Calculated properties

r²SCAN gives ZrSnO$_4$ (space group Pmma, #51) a volume per atom of 20.6 Å³/atom. GGA-PBE gives Eu$_3$LuHg$_2$Cd$_2$ (space group P$\bar{4}$m2, #115) a volume per atom of 28.3 Å³/atom. As measured, WO3 (P21/c) has a volume of 13.24 Å³/atom (diffraction). PET-OMAD-S (machine-learned potential) predicts that WO3 (space group Pm-3m) has a volume per atom of 13.8 Å³/atom. r²SCAN predicts that KLaTi$_2$O$_6$ (space group I$\bar{4}$2m, #121) has a volume per atom of 11.9 Å³/atom. MACE-MPA-0 (machine-learned potential) predicts that SnGeSi (space group Cm, #8) has a volume per atom of 25.8 Å³/atom. SevenNet-0+D3(BJ) (machine-learned potential) gives ordered Mg$_{0.5}$Cd$_{0.5}$S (space group R3m, #160) a volume per atom of 23.7 Å³/atom. PET-OMAD-S (machine-learned potential) predicts that SnGeSeTe (space group R3m, #160) has a volume per atom of 26.4 Å³/atom. Stillinger-Weber (force field) predicts that ordered Cd$_{0.5}$Hg$_{0.5}$Te (space group Pmc2$_1$, #26) has a volume per atom of 33.8 Å³/atom. PET-OMat-S (machine-learned potential) predicts that TaMo$_2$ (space group Fmmm, #69) has a volume per atom of 16.5 Å³/atom. GGA-PBEsol gives PtNi$_2$ (space group Immm, #71) a volume per atom of 12.1 Å³/atom. PET-OMAD-S+D3(BJ) (machine-learned potential) predicts that In$_2$GaAl$_3$P$_3$As$_3$ (space group Cm, #8) has a volume per atom of 22.5 Å³/atom. PET-MAD-S 1.6 (machine-learned potential) predicts that ordered InSb$_{0.25}$P$_{0.75}$ (space group P$\bar{4}$3m, #215) has a volume per atom of 27.8 Å³/atom. DFT-LDA gives CsKGe$_2$I$_6$ (space group R3m, #160) a volume per atom of 39.5 Å³/atom. In experiments on Ru (P63/mmc), the volume is 13.55 Å³/atom (diffraction). GGA-PBEsol predicts that face-centered cubic ruthenium has a volume per atom of 13.4 Å³/atom. Tersoff (force field) predicts that SiC$_3$ (space group Imm2, #44) has a volume per atom of 8.4 Å³/atom. Measurements on TaNO (P21/c) find a volume of 10.76 Å³/atom (diffraction). SevenNet-0+D3(BJ) (machine-learned potential) predicts that beta-TaNO (space group P21/c) has a volume per atom of 10.7 Å³/atom. GGA-PBEsol predicts that Ti$_3$Cr$_2$N$_5$ (space group C2/m, #12) has a volume per atom of 8.9 Å³/atom. Measurements on MoGe2 (Pnma) find a volume of 15.65 Å³/atom (diffraction). GGA-PBEsol predicts that MoGe2 (space group Pnma) has a volume per atom of 15.5 Å³/atom. PET-OMat-S (machine-learned potential) gives WMo$_2$C$_3$ (space group Cm, #8) a volume per atom of 10.5 Å³/atom. Stillinger-Weber (force field) gives ordered HgSe$_{0.25}$S$_{0.75}$ (space group P$\bar{4}$3m, #215) a volume per atom of 25.8 Å³/atom. GGA-PBE predicts that Si$_2$GeO$_6$ (space group C2, #5) has a volume per atom of 13.7 Å³/atom. MACE-MPA-0+D3(BJ) (machine-learned potential) predicts that InGaSeTe (space group P3m1, #156) has a volume per atom of 29.8 Å³/atom. PET-OMat-S (machine-learned potential) predicts that WPN (space group P3m1) has a volume per atom of 12.5 Å³/atom. GGA-PBEsol gives CoPdNi (space group P3m1, #156) a volume per atom of 12.0 Å³/atom. GGA-PBEsol gives Al$_4$NAs$_2$Sb (space group Pmm2, #25) a volume per atom of 20.1 Å³/atom. rev-vdW-DF2 predicts that ordered MoSe$_{1.25}$S$_{0.75}$ (space group Cm, #8) has a volume per atom of 19.6 Å³/atom. MACE-MPA-0 (machine-learned potential) predicts that ordered PbSe₀.₂₅S₀.₂₅Te₀.₅ (space group P2/m) has a volume per atom of 32.0 Å³/atom. SevenNet-l3i5 (machine-learned potential) gives ordered Ti$_{0.5}$Zr$_{0.5}$O$_2$ (space group I4$_1$/a, #88) a volume per atom of 11.1 Å³/atom. In experiments on Ga2Se3 (Cc), the volume is 24.56 Å³/atom (diffraction). PET-OMAD-S (machine-learned potential) gives β-gallium(III) selenide a volume per atom of 24.3 Å³/atom. When NaNbO3 (Pm-3m) is measured, the volume is 12.24 Å³/atom (diffraction). GGA-PBE gives NaNbO3 (space group Pm-3m) a volume per atom of 12.6 Å³/atom. PET-OMAD-S (machine-learned potential) gives Al$_2$Ga$_2$PSb$_3$ (space group Amm2, #38) a volume per atom of 26.5 Å³/atom. When SrSi2 (I41/amd) is measured, the volume is 22.63 Å³/atom (diffraction). MACE-MPA-0 (machine-learned potential) predicts that strontium disilicide (space group I4$_1$/amd, #141) has a volume per atom of 22.7 Å³/atom.